Calculations on monazite-type BiPO4 (P21/c) with DFT-r2SCAN yield a highest mode slope of 3.9 cm-1/GPa, a highest mode Gruneisen parameter of 0.38 and a bulk modulus of 105 GPa. In the lab, it shows a bulk modulus of 101 GPa (monazite-type monoclinic (phase II), 300 K, high-pressure powder XRD).
Calculations on orthorhombic Fe2Na3S4 (Pnma) with DFT-r2SCAN yield a highest mode slope of 8.3 cm-1/GPa, a highest mode Gruneisen parameter of 0.58, a least Gruneisen parameter of modes from 50 cm-1 of -0.2 and a bulk modulus of 27 GPa.
Calculations on Sr2CoO4 (I4/mmm) with r2SCAN+U yield a highest mode slope of 9.3 cm-1/GPa, a highest mode Gruneisen parameter of 2.02, a least Gruneisen parameter of modes from 50 cm-1 of 0.64 and a bulk modulus of 118 GPa.
Calculations on ZnSb2F12 (P-1) with r2SCAN+rVV10 yield a highest mode slope of 2.2 cm-1/GPa, a highest mode Gruneisen parameter of 0.09, a least Gruneisen parameter of modes from 50 cm-1 of 0.0 and a bulk modulus of 28 GPa.
Calculations on hexagonal Al9Ni2Sr (P6/mmm) with DFT-r2SCAN yield a highest mode slope of 7.9 cm-1/GPa, a highest mode Gruneisen parameter of 1.50, a least Gruneisen parameter of modes from 50 cm-1 of 0.85 and a bulk modulus of 88 GPa.
With DFT-r2SCAN, we obtain for ullmannite-type IrSbSe (P213) a highest mode slope of 2.4 cm-1/GPa, a highest mode Gruneisen parameter of 1.41, a least Gruneisen parameter of modes from 50 cm-1 of 0.8 and a bulk modulus of 143 GPa.
With DFT-r2SCAN, we obtain for cubic Zn7Mo (Fm-3m) a highest mode slope of 4.6 cm-1/GPa, a highest mode Gruneisen parameter of 2.22, a least Gruneisen parameter of modes from 50 cm-1 of 1.4 and a bulk modulus of 118 GPa.
Calculations on Cu2HgSiSe2S2 (Fmm2) with DFT-r2SCAN yield a highest mode slope of 6.7 cm-1/GPa, a highest mode Gruneisen parameter of 1.02, a least Gruneisen parameter of modes from 50 cm-1 of 0.7 and a bulk modulus of 71 GPa.
With DFT-r2SCAN, we obtain for monoclinic La2O4 (C2/m) a highest mode slope of 4.0 cm-1/GPa, a highest mode Gruneisen parameter of 0.58, a least Gruneisen parameter of modes from 50 cm-1 of 0.58 and a bulk modulus of 127 GPa.
Calculations on Al7C3N3 (P63mc) with DFT-r2SCAN yield a highest mode slope of 4.7 cm-1/GPa, a highest mode Gruneisen parameter of 0.98, a least Gruneisen parameter of modes from 50 cm-1 of -0.24 and a bulk modulus of 181 GPa.
With DFT-r2SCAN, we obtain for CaLa2Cu2O6 (I4/mmm) a highest mode slope of 7.7 cm-1/GPa, a highest mode Gruneisen parameter of 1.72, a least Gruneisen parameter of modes from 50 cm-1 of 0.86 and a bulk modulus of 146 GPa.
With DFT-r2SCAN, we obtain for beta-ZnP2 a highest mode slope of 5.4 cm-1/GPa, a highest mode Gruneisen parameter of 0.87, a least Gruneisen parameter of modes from 50 cm-1 of -0.9 and a bulk modulus of 76 GPa. As measured, it has a bulk modulus of 64.5 GPa (single crystal, ultrasonic velocities).